Simulation summary

ordered Cd0.5Zn0.5Se (P3m1), under 6 GPa
functional: HSE06@PBE
calculated electronic band gap: 1.9 eV
observed: Cd0.5Zn0.5Se (alloy, F-43m) at ambient pressure: band gap = 2.1 eV (experimental value quoted from Adachi's 2009 compilation)

VS2, sheet
functional: GGA-PBE
lowest Γ-point phonon frequency excluding acoustic modes (imaginary reported as negative): 198.1 cm⁻¹

zincblende ZnO, +1% (111) biaxial strain
functional: RPBE
average volume per atom: 13 Å³/atom
observed: unstrained ZnO (P63mc): volume = 11.90 Å³/atom (293 K, diffraction)

CdHgZnS3 (Imm2), [001], [100] shear strain component = +2.25%
functional: PET-MAD-S 1.6 (machine-learned potential)
total energy per atom referenced to zero strain: 1.107 meV per atom
shear stress: 0.662 GPa

SnGeO4 (P2/c), -1.2% biaxial strain in the (100) plane
functional: r2SCAN meta-GGA
lowest Γ-point phonon frequency excluding acoustic modes (imaginary reported as negative): 158.6 cm⁻¹
direction-averaged optical dielectric constant: 4.144
long-wavelength refractive index n_∞ averaged over polarisation directions: 2.036

CsRb3V2F12 (P-4m2)
functional: PBE+U
largest atomic spin magnetic moment: 0.980 Bohr magnetons

TaNbN (Cm), uniaxial strain ∥ [100]: +1.6%
functional: LAK
density of states within about 0.2 eV of the Fermi energy: 0.333 states/eV per atom

RuB4 (Pnnm)
functional: WC
average volume per atom: 8 Å³/atom

HfGeO4 (R-3m), on the lattice of HfTiO4
functional: r2SCAN meta-GGA
average nearest-neighbor distance ⟨d_NN⟩: 2.083 angstrom
average Ge-site bond length (8 nearest neighbors): 2.095 angstrom

Sr3ZrTi2O9 (P-3m1), +3% uniaxial strain along [0001]
functional: DFT-LDA
average volume per atom: 12 Å³/atom

Sn2ZrHfO6 (R3m)
functional: GGA-PBEsol
density ρ: 6.987 g/cm3
average nearest-neighbor distance ⟨d_NN⟩: 2.060 angstrom
lattice parameter a: 5.861 angstrom
c-axis length: 14.46 angstrom
average Hf-site bond length (6 nearest neighbors): 2.098 angstrom

Ni2In-type Rb2S
functional: GGA-PBEsol
relative total energy (Fm-3m phase taken as zero): 68.19 meV per atom

NdRh3C (Pm-3m), +0.75% (001) biaxial strain
functional: r2SCAN meta-GGA
remark: doubtful
density of states within about 0.2 eV of the Fermi energy: 0.154 states/eV per atom

Ni3AuCu2Sn2 (Pm), +2.4% (001) biaxial strain
functional: r2SCAN meta-GGA
density of states within about 0.2 eV of the Fermi energy: 0.515 states/eV per atom
total energy per atom referenced to zero strain: 8.918 meV per atom
half-trace of the in-plane stress tensor (compression negative): 4.209 GPa

KNa3Ga6 (I4mm), -1.5% biaxial strain in the (001) plane
functional: DFT-LDA
remark: doubtful
total energy per atom referenced to zero strain: 3.550 meV per atom

AuInSn (Cm), +3% (001) biaxial strain
functional: r2SCAN meta-GGA
density of states within about 0.2 eV of the Fermi energy: 0.327 states/eV per atom
total energy per atom referenced to zero strain: 11.53 meV per atom
half-trace of the in-plane stress tensor (compression negative): 2.620 GPa